First-principles data

- Y5Pb3 (space group P63/mcm): revTPSS atomic volume 28.9 Å^3/atom
- ZrGeO4 (space group I41/a): RPBE, Reuss's bound, as under hydrostatic pressure B_0 178 GPa [experimental value: bulk modulus 238 GPa (high-pressure angle-dispersive powder X-ray diffraction)]
- OS₆Sn₂Sr₂Zn (space group #113): DFT-PBEsol lattice parameter a 9.624 Å, c-axis length 6.274 Å [experimental value: a = 9.664, c = 6.33 Å (tetragonal)]
- AlB2-type NbB2 (space group P6/mmm): SCAN atomic volume 9.2 Å^3/atom
- BiErO₉W₂ (space group #62): HSEsol (remark: 4f levels left out) theoretical minimum direct energy gap 4.23 eV
- yttrium gallium garnet (Y₃Ga₅O₁₂): r²SCAN+rVV10 atomic volume 11.5 Å^3/atom [experimental value: volume 11.55 Å³/atom (diffraction)]
- Tl3AsS4 (space group Pnma): MS2 formation enthalpy -0.31 eV per atom
- antifluorite K2Se (space group Fm-3m), on the r2SCAN+rVV10 structure: G0W0 from HSE06 theoretical bandgap energy 4.35 eV
- YNiAl (space group P-62m): vdW-DF-cx atomic volume 17.7 Å^3/atom
- D022 tantalum trialuminide: PET-OMATPES (a learned potential that was trained on r²SCAN), at its own relaxed structure and not DFT's formation enthalpy -0.38 eV per atom [experimental value: formation enthalpy -0.283 eV/atom (298 K)]
- δ-NbNi₃: r²SCANh formation enthalpy -0.26 eV per atom [experimental value: formation enthalpy -127.2 kJ/mol (powder, calorimetry)]
- Bi2CdS4 (space group C2/m): vdW-DF3-opt2 formation enthalpy -0.49 eV per atom